Q: What does PET-OMat-S (machine-learned potential) give for CeRhIn (P-62m) (-0.75% biaxial strain in the (0001) plane)?
A: The volume is 22.0 Å³/atom.

Q: What does HSE06 hybrid DFT give for rhombohedral HgMg$_{2}$S$_{2}$Se (R3m)?
A: The volume is 24.9 Å³/atom.

Task: estimate the r2SCAN meta-GGA result for Sc4SbTe4 (I4/m).
Answer: volume 28.1 Å³/atom

Q: What does HSE06 hybrid DFT give for MgAg2HfSe4 (I-4)?
A: The volume is 27.6 Å³/atom.

Task: estimate the r2SCAN+D3(BJ) result for α-O (C2/m).
Answer: volume 17.8 Å³/atom

Experiment gives NaS2Sb (P-1) a volume of 23.95 Å³/atom (diffraction).
Q: What does SevenNet-0 (machine-learned potential) give for tetragonal NaS$_{2}$Sb (P4/mmm)?
A: The volume is 21.8 Å³/atom.

Task: estimate the vdW-DF2 result for tetragonal InV$_{3}$ (P4/mmm).
Answer: volume 16.4 Å³/atom

Q: What does MACE-MPA-0 (machine-learned potential) give for PdIrSi2 (P4mm)?
A: The volume is 14.0 Å³/atom.

Q: What does SevenNet-0 (machine-learned potential) give for La2YScO6 (P-6m2)?
A: The volume is 19.8 Å³/atom.

Task: estimate the PET-OMat-S (machine-learned potential) result for tetragonal Ta$_{8}$V (I4/mmm).
Answer: volume 17.8 Å³/atom

Q: What does r2SCAN meta-GGA give for rhombohedral GeSc$_{4}$SnTe$_{8}$ (R3m)?
A: The volume is 33.3 Å³/atom.

Q: What does r2SCAN meta-GGA give for monoclinic Pb$_{2}$SSnSrTe$_{3}$ (Pm) (ε_[100] = +1%, uniaxial)?
A: The volume is 33.9 Å³/atom.

Q: What does PET-OMAD-S (machine-learned potential) give for rhombohedral AsB$_{2}$Sb (R3m)?
A: The volume is 15.7 Å³/atom.

Measurements on Pd5Sr (P6/mmm) find a volume of 18.37 Å³/atom (diffraction).
Q: What does r2SCAN meta-GGA give for cubic Pd$_{5}$Sr (F$\bar{4}$3m)?
A: The volume is 18.0 Å³/atom.

Experimentally, unstrained Bi2Ge3Te6 (R3m) has a volume of 28.37 Å³/atom (diffraction).
Q: What does r2SCAN+rVV10 give for rhombohedral Bi$_{2}$Ge$_{3}$Te$_{6}$ (R3m) (ε_[11$\bar{2}$0] = +0.75%, uniaxial)?
A: The volume is 30.6 Å³/atom.

Q: What does vdW-DF-cx give for hexagonal Al$_{2}$Au$_{3}$La (P6/mmm)?
A: The volume is 20.0 Å³/atom.